LaSi2NbO8 (space group I-4m2) was studied in PBEsol (remark: doubtful), where its effective mass of electrons equals 4.86 m_e.
Within PBE, Zn4SSeTe2 (space group Cm) is found to have an effective mass of electrons of 0.10 m_e.
Within LAK, In4GaP2As3 (space group Imm2) is found to have an effective mass of electrons of 0.07 m_e.
rhombohedral ordered YAl0.5Ga0.5O3 (space group R3) was studied in LDA, where its effective mass of electrons equals 0.59 m_e.
CdHgZn2S4 (space group P3m1) was studied in PBE+D4, where its effective mass of electrons equals 0.10 m_e.
Within r²SCAN, antiferrodistortive SrTiO3 is found to have an effective mass of electrons of 0.62 m_e. Experiment gives it an electron mass of 1.5 m_e (single crystal, quantum oscillations).
Within PBEsol, Y2Al3InN6 (space group C2/m) is found to have an effective mass of electrons of 0.40 m_e.
YScCl6 (space group R3) was studied in GLLB-SC (remark: doubtful), where its effective mass of electrons equals 2.96 m_e.
Within PBEsol, Pb4SnS4Se (space group I4mm) is found to have an effective mass of electrons of 0.34 m_e.
Within PBE, monoclinic ordered CdS0.5Te0.25Se0.25 (space group Pm) (remark: doubtful: the gap is so narrow that the bands may be inverted) is found to have an effective mass of electrons of 0.07 m_e.
monoclinic ordered Bi2SeS1.5Te0.5 (space group Cm) was studied in PBE+D3(BJ), where its effective mass of electrons equals 0.18 m_e.
tetragonal ordered Cd0.5Mg0.5Te (space group P-4m2) was studied in PBEsol, where its effective mass of electrons equals 0.12 m_e.
monoclinic GaAlS3 (space group Cc) was studied in PW91, where its effective mass of electrons equals 0.35 m_e.
Within PBEsol, CsRbO2 (space group Imm2) is found to have an effective mass of electrons of 0.59 m_e.
Within LDA, monoclinic ordered Ga0.6Al0.4As0.2Sb0.8 (space group Cm) is found to have an effective mass of electrons of 0.03 m_e.
A nanosheet of monoclinic Sn2GeZnO4 (space group Pm) (1-layer slab) was studied in rVV10, where its effective mass of electrons equals 2.63 m_e.
ScInAl2N4 (space group P2/m) was studied in PBEsol (remark: doubtful), where its effective mass of electrons equals 0.54 m_e.
ScInO3 (space group R3c) was studied in LDA, where its effective mass of electrons equals 0.40 m_e.
A nanosheet of r-BN (4-layer slab) was studied in r²SCAN+rVV10, where its effective mass of electrons equals 0.47 m_e.
Within PBE, tetragonal ordered Si0.5Ge2.5N4 (space group I-4) is found to have an effective mass of electrons of 0.24 m_e.
A nanosheet of monoclinic Hf2ZrS4Se2 (space group C2/m) (1-layer slab) was studied in PBE+D3(BJ) (remark: doubtful), where its effective mass of electrons equals 0.41 m_e.
rhombohedral ordered SnGe0.5Si1.5N4 (space group R3m) was studied in GLLB-SC, where its effective mass of electrons equals 0.24 m_e.
Within PBEsol, tetragonal ZnInGaTe4 (space group I-4) (remark: doubtful) is found to have an effective mass of electrons of 0.09 m_e.
Within rev-vdW-DF2, a nanosheet of tetragonal SnPb3O4 (space group I4mm) (1-layer slab) is found to have an effective mass of electrons of 0.49 m_e.
A nanosheet of orthorhombic SnMgO2 (space group Aem2) (2-layer slab) was studied in rev-vdW-DF2, where its effective mass of electrons equals 0.56 m_e.
Within PBEsol, monoclinic ordered Cd0.5Zn0.5Se0.375Te0.625 (space group Pm) is found to have an effective mass of electrons of 0.06 m_e.
Al3As2Sb (space group Imm2) was studied in LDA, where its effective mass of electrons equals 0.33 m_e.
A nanosheet of ordered Hf0.75Zr0.25Se0.25S1.75 was studied in PBE (remark: doubtful), where its effective mass of electrons equals 0.45 m_e.
monoclinic ordered BiSbS1.5Te1.5 (space group Cm) was studied in r²SCAN (remark: doubtful: the gap is so narrow that the bands may be inverted), where its effective mass of electrons equals 0.17 m_e.
monoclinic ordered CsAg2Cl2I0.5Br0.5 (space group Pm) was studied in PBE, where its effective mass of electrons equals 0.46 m_e.
monoclinic Ga4Al2P3As3 (space group Cm) was studied in PBEsol, where its effective mass of electrons equals 0.09 m_e.
Within PBEsol, cubic ordered ZnTe0.75Se0.25 (space group P-43m) is found to have an effective mass of electrons of 0.08 m_e.